First-principles data

tetragonal Zr₃Ti₂Zn (P4/mmm, #123) was studied in PET-MAD-S 1.6 (machine-learned potential), where its volume per atom equals 19.9 A^3/atom.

trigonal CdHg₂Zn₃Te₆ (P31m, #157) was studied in Stillinger-Weber (force field), where its volume per atom equals 30.9 A^3/atom.

In2Sn7 (P-31m) was studied in DFT (r2SCAN), where its volume per atom equals 27.3 A^3/atom.

rhombohedral MgAg₄Al₂ (R-3m, #166) was studied in EAM (force field) (remark: doubtful: it relaxed to a cell whose proportions differ from the given one's by over 8%), where its volume per atom equals 18.3 A^3/atom.

MgO was studied in LAK, where its volume per atom equals 9.3 A^3/atom. When it is measured, the volume is 9.34 Å³/atom (296 K, diffraction).

orthorhombic LaCoPbGeSi (Imm2, #44) was studied in hybrid DFT (HSE06), where its volume per atom equals 20.2 A^3/atom.

UNiSb2 (P4/nmm) was studied in MACE-MPA-0 (machine-learned potential), where its volume per atom equals 21.6 A^3/atom.

Within DFT (PBEsol), monoclinic Sr₂UCu₂S₅ (C2/m, #12) is found to have a volume per atom of 20.6 A^3/atom.

orthorhombic Sb₄Se₃Te₃ (Immm, #71) was studied in PET-OMAD-S (machine-learned potential), where its volume per atom equals 27.9 A^3/atom.

Within MACE-MPA-0 (machine-learned potential), orthorhombic ZrTaC₂ (Pmmn, #59) is found to have a volume per atom of 12.0 A^3/atom.

Within MACE-MPA-0 (machine-learned potential), hexagonal BaSi₂ (P6/mmm, #191) is found to have a volume per atom of 25.7 A^3/atom. Experimentally, BaSi2 (P6/mmm) has a volume of 26.87 Å³/atom (diffraction).

Within hybrid DFT (HSE06), hexagonal Zr₃Ti₃CoSeS (P-6, #174) is found to have a volume per atom of 16.5 A^3/atom.

orthorhombic Pt₅Sn (Cmmm, #65) was studied in r2SCAN+SOC, where its volume per atom equals 15.9 A^3/atom.

Within DFT (r2SCAN), orthorhombic V₃Ag₂ (Fmmm, #69) is found to have a volume per atom of 14.9 A^3/atom.

rhombohedral Ta₄Mo₃ (R3m, #160) was studied in DFT (PBEsol), where its volume per atom equals 16.5 A^3/atom.

Within DFT (r2SCAN), monoclinic Zr₃NbFe₄P₄ (Pm, #6) is found to have a volume per atom of 13.5 A^3/atom.

YNi2Zn (Pmma) was studied in DFT (r2SCAN), where its volume per atom equals 15.9 A^3/atom.

monoclinic Rb₅TlCl₂Br₄ (Cm, #8) was studied in PET-OMat-S (machine-learned potential), where its volume per atom equals 40.6 A^3/atom.

Within hybrid DFT (HSE06), tetragonal MgSO₄ (I4₁/amd, #141) is found to have a volume per atom of 10.3 A^3/atom. Measurements on MgSO4 (Pnma) find a volume of 11.35 Å³/atom (293 K, diffraction).

Within DFT (PBEsol), RbCdBiCl6 (P312) is found to have a volume per atom of 32.7 A^3/atom.

monoclinic Pb₄Sn₄Se₂Te₃S₃ (C2/m, #12) was studied in DFT (PBEsol), where its volume per atom equals 28.2 A^3/atom.

Within DFT (r2SCAN), orthorhombic Zr₂SeS (Imma, #74) is found to have a volume per atom of 19.4 A^3/atom.

monoclinic Tl₅Cl₃Br₂ (C2/m, #12) was studied in hybrid DFT (HSE06), where its volume per atom equals 36.4 A^3/atom.

rhombohedral SnGeTe₂ (R3m, #160) was studied in DFT-LDA, where its volume per atom equals 29.6 A^3/atom.